* magnesium bismuthide (Mg3Bi2) (Pn-3m): SevenNet-0 (machine-learned potential) Voigt–Reuss–Hill shear modulus 5.51 GPa, VRH Young's modulus 15.33 GPa, second-order elastic constant C11 31.34 GPa, second-order elastic constant C12 19.82 GPa, second-order elastic constant C44 5.34 GPa; vs lab value: Mg3Bi2 (P-3m1): shear modulus 13.4 GPa (resonant ultrasound spectroscopy), Young's modulus 36 GPa (by resonant ultrasound spectroscopy)
* carbon (C) (Fd-3m): PET-OMAD-S (machine-learned potential) Voigt–Reuss–Hill shear modulus 470.6 GPa, VRH Young's modulus 1030 GPa, second-order elastic constant C11 958.8 GPa, second-order elastic constant C12 156.4 GPa, second-order elastic constant C44 523.5 GPa, ν (Hill average) 0.095; vs lab value: shear modulus 532.6 GPa (diamond, single crystal, GHz-ultrasonic interferometry), Young's modulus 1000 GPa (diamond), C11 1079 GPa (single crystal, 300 K), C12 125 GPa (diamond, single crystal, 298 K, adiabatic), C44 566 GPa (diamond, single crystal, 298 K), Poisson's ratio 0.07 (diamond, CVD)
* rock salt tin(II) telluride (Fm-3m): rev-vdW-DF2 Voigt–Reuss–Hill shear modulus 26.84 GPa, VRH Young's modulus 65.72 GPa, second-order elastic constant C11 113.3 GPa, second-order elastic constant C12 2.89 GPa, second-order elastic constant C44 15.81 GPa; vs lab value: shear modulus 20.8 GPa (isotropic average of measured elastic constants), Young's modulus 51.2 GPa (ultrasonic pulse echo), C11 112.5 GPa (298 K), C12 7.5 GPa (298 K), C44 11.72 GPa (298 K)
* WMo (Cmmm): MACE-MPA-0 (machine-learned potential) Voigt–Reuss–Hill shear modulus 132.5 GPa, VRH Young's modulus 351.8 GPa, ν (Hill average) 0.327, v_L (polycrystal) 5.933 km/s, polycrystalline transverse sound velocity 3.007 km/s, θ_D from elastic constants 399.5 K
* HfNb5C3N3 (Cm): PET-OMAD-S (machine-learned potential) Voigt–Reuss–Hill shear modulus 148.6 GPa, VRH Young's modulus 377.7 GPa, ν (Hill average) 0.271, v_L (polycrystal) 7.216 km/s, polycrystalline transverse sound velocity 4.043 km/s, θ_D from elastic constants 602.8 K
* Sr2HfMnO6 (P4/mmm): CHGNet 0.3.0 (machine-learned potential) (remark: not the ground state) Voigt–Reuss–Hill shear modulus 69.56 GPa, VRH Young's modulus 177.7 GPa, second-order elastic constant C11 236.3 GPa, second-order elastic constant C12 74.22 GPa, second-order elastic constant C13 72.32 GPa, second-order elastic constant C33 292.2 GPa
* silicon nitride (Si3N4) (Fd-3m), using the Ge3N4 cell parameters: DFT (PBE) Voigt–Reuss–Hill shear modulus 142.1 GPa, VRH Young's modulus 295.4 GPa, second-order elastic constant C11 216.5 GPa, second-order elastic constant C12 52.01 GPa, second-order elastic constant C44 204.9 GPa; vs lab value: unstrained Si3N4 (phase not stated): shear modulus 123 GPa (isotropic average); unstrained Si3N4 (β, P63/m): Young's modulus 310 GPa (ceramic, isotropic polycrystal)
* marcasite-type ruthenium diarsenide: DFT (PBE) Voigt–Reuss–Hill shear modulus 105.2 GPa, VRH Young's modulus 255.6 GPa, ν (Hill average) 0.215, v_L (polycrystal) 6.000 km/s, polycrystalline transverse sound velocity 3.615 km/s
* SrMgB8 (Pmn21): MACE-MPA-0 (machine-learned potential) Voigt–Reuss–Hill shear modulus 80.59 GPa, VRH Young's modulus 204.6 GPa
* Ta6NbC7 (R-3m): PET-MAD-S 1.6 (machine-learned potential) Voigt–Reuss–Hill shear modulus 137.4 GPa, VRH Young's modulus 348.1 GPa, second-order elastic constant C11 425.2 GPa, second-order elastic constant C12 132.0 GPa, second-order elastic constant C13 191.2 GPa, second-order elastic constant C33 360.7 GPa
* HfWC2 (P4/mmm), using the HfTaC2 cell parameters: PET-MAD-S 1.6 (machine-learned potential) Voigt–Reuss–Hill shear modulus 140.4 GPa, VRH Young's modulus 349.5 GPa, second-order elastic constant C11 399.6 GPa, second-order elastic constant C12 192.6 GPa, second-order elastic constant C13 89.00 GPa, second-order elastic constant C33 509.2 GPa
* Sc2GeSiO7 (Cm): SevenNet-l3i5 (machine-learned potential) Voigt–Reuss–Hill shear modulus 59.59 GPa, VRH Young's modulus 157.5 GPa, ν (Hill average) 0.322, v_L (polycrystal) 7.819 km/s, polycrystalline transverse sound velocity 4.010 km/s, θ_D from elastic constants 578.8 K
* magnesium manganite (MgMn2O4) (Fddd): MACE-MPA-0 (machine-learned potential) (remark: doubtful) Voigt–Reuss–Hill shear modulus 52.47 GPa, VRH Young's modulus 139.2 GPa, ν (Hill average) 0.326, v_L (polycrystal) 7.083 km/s, polycrystalline transverse sound velocity 3.597 km/s, θ_D from elastic constants 530.3 K
* Ruddlesden–Popper Ba3Zr2O7: DFT (PBE) Voigt–Reuss–Hill shear modulus 65.52 GPa, VRH Young's modulus 166.1 GPa, second-order elastic constant C11 236.3 GPa, second-order elastic constant C12 61.39 GPa, second-order elastic constant C13 68.48 GPa
* CdPb2Te3 (P-3m1): SevenNet-l3i5 (machine-learned potential) Voigt–Reuss–Hill shear modulus 15.02 GPa, VRH Young's modulus 40.13 GPa, second-order elastic constant C11 59.16 GPa, second-order elastic constant C12 32.06 GPa, second-order elastic constant C13 31.14 GPa, second-order elastic constant C33 58.56 GPa
* Ta4PtAl11 (C222): MACE-MPA-0 (machine-learned potential) Voigt–Reuss–Hill shear modulus 99.40 GPa, VRH Young's modulus 250.3 GPa
* Cu3In5 (Pm): PET-OMat-S (machine-learned potential) Voigt–Reuss–Hill shear modulus 8.99 GPa, VRH Young's modulus 25.40 GPa
* ScInN2 (P4/mmm): DFT (r2SCAN) Voigt–Reuss–Hill shear modulus 126.5 GPa, VRH Young's modulus 312.8 GPa, second-order elastic constant C11 395.1 GPa, second-order elastic constant C12 75.01 GPa, second-order elastic constant C13 130.7 GPa
* Ga4Sb3P (P-43m): SevenNet-0 (machine-learned potential) Voigt–Reuss–Hill shear modulus 15.99 GPa, VRH Young's modulus 42.90 GPa, second-order elastic constant C11 61.25 GPa, second-order elastic constant C12 36.95 GPa, second-order elastic constant C44 19.22 GPa, ν (Hill average) 0.341
* TiSi3O8 (P2/m): MACE-MPA-0+D3(BJ) (machine-learned potential) Voigt–Reuss–Hill shear modulus 185.0 GPa, VRH Young's modulus 452.9 GPa, ν (Hill average) 0.224, v_L (polycrystal) 11.09 km/s, polycrystalline transverse sound velocity 6.614 km/s, θ_D from elastic constants 1068 K
* LaEuO3 (P3m1): MACE-MPA-0 (machine-learned potential) Voigt–Reuss–Hill shear modulus 36.02 GPa, VRH Young's modulus 96.65 GPa, second-order elastic constant C11 168.4 GPa, second-order elastic constant C12 95.92 GPa, second-order elastic constant C13 71.90 GPa, second-order elastic constant C33 121.7 GPa
* Ti4NbN5 (R-3m): PET-OMat-S (machine-learned potential) Voigt–Reuss–Hill shear modulus 142.2 GPa, VRH Young's modulus 363.9 GPa, second-order elastic constant C11 453.9 GPa, second-order elastic constant C12 168.2 GPa, second-order elastic constant C13 201.5 GPa, second-order elastic constant C33 424.7 GPa
* Ru7Co (Amm2): PET-OMat-S (machine-learned potential) Voigt–Reuss–Hill shear modulus 167.4 GPa, VRH Young's modulus 418.6 GPa
* In2Ga2SSe3 (P3m1): PET-OMat-S+D3(BJ) (machine-learned potential) Voigt–Reuss–Hill shear modulus 16.37 GPa, VRH Young's modulus 41.72 GPa, second-order elastic constant C11 76.71 GPa, second-order elastic constant C12 25.43 GPa, second-order elastic constant C13 12.77 GPa, second-order elastic constant C33 40.50 GPa
* LuGaAl2O6 (R3): MACE-MPA-0+D3(BJ) (machine-learned potential) Voigt–Reuss–Hill shear modulus 95.11 GPa, VRH Young's modulus 246.6 GPa, second-order elastic constant C11 362.8 GPa, second-order elastic constant C12 171.8 GPa, second-order elastic constant C13 116.5 GPa, second-order elastic constant C33 300.3 GPa
* Sn2GeSi (Pmm2): SevenNet-0 (machine-learned potential) (remark: doubtful: it relaxed to a cell whose proportions differ from the given one's by over 8%) Voigt–Reuss–Hill shear modulus 13.20 GPa, VRH Young's modulus 36.25 GPa
* indium monotelluride (InTe) (P63/mmc), using the InSe cell parameters: PBE+D3(BJ) (remark: doubtful) Voigt–Reuss–Hill shear modulus 19.02 GPa, VRH Young's modulus 51.52 GPa, second-order elastic constant C11 79.62 GPa, second-order elastic constant C12 42.91 GPa, second-order elastic constant C13 43.01 GPa, second-order elastic constant C33 122.5 GPa
* Bi5Sb3 (R3m): r2SCAN+D4 Voigt–Reuss–Hill shear modulus 18.97 GPa, VRH Young's modulus 48.22 GPa, second-order elastic constant C11 84.41 GPa, second-order elastic constant C12 27.75 GPa, second-order elastic constant C13 22.34 GPa, second-order elastic constant C33 34.77 GPa
* lutetium tantalate (LuTaO4) (Pmn21): DFT (PBEsol) Voigt–Reuss–Hill shear modulus 21.48 GPa, VRH Young's modulus 60.46 GPa, ν (Hill average) 0.407, v_L (polycrystal) 4.972 km/s, polycrystalline transverse sound velocity 1.968 km/s, θ_D from elastic constants 240.8 K
* GaSb (F-43m), on the lattice of InSb: DFT (LDA) Voigt–Reuss–Hill shear modulus 23.48 GPa, VRH Young's modulus 49.81 GPa, second-order elastic constant C11 45.14 GPa, second-order elastic constant C12 5.79 GPa, second-order elastic constant C44 26.41 GPa, ν (Hill average) 0.061; vs lab value: unstrained GaSb (F-43m): shear modulus 34.2 GPa (isotropic average of measured elastic constants), C11 88.34 GPa (single crystal, 300 K), C44 43.16 GPa (single crystal, 298 K); unstrained GaSb (ZnS type, F-43m): C12 40.4 GPa (single crystal, adiabatic); unstrained GaSb (cubic, F-43m): Young's modulus 76 GPa (298 K); unstrained GaSb (zincblende, F-43m): Poisson's ratio 0.31
* tantalum monocarbide (TaC) (P-6m2), using the MoC cell parameters: MACE-MPA-0 (machine-learned potential) Voigt–Reuss–Hill shear modulus 136.7 GPa, VRH Young's modulus 379.5 GPa, second-order elastic constant C11 786.7 GPa, second-order elastic constant C12 549.4 GPa, second-order elastic constant C13 376.7 GPa, second-order elastic constant C33 897.9 GPa; vs lab value: unstrained TaC (B1, Fm-3m): shear modulus 220 GPa (300 K); unstrained TaC (Fm-3m): Young's modulus 560 GPa
* antimony (Sb) (P6/mmm): PET-OMAD-S (machine-learned potential) Voigt–Reuss–Hill shear modulus 14.62 GPa, VRH Young's modulus 40.79 GPa, second-order elastic constant C11 96.49 GPa, second-order elastic constant C12 76.76 GPa, second-order elastic constant C13 23.45 GPa, second-order elastic constant C33 142.3 GPa; vs lab value: Sb (A7, R-3m): shear modulus 19.6 GPa; Sb (R-3m): Young's modulus 75.8 GPa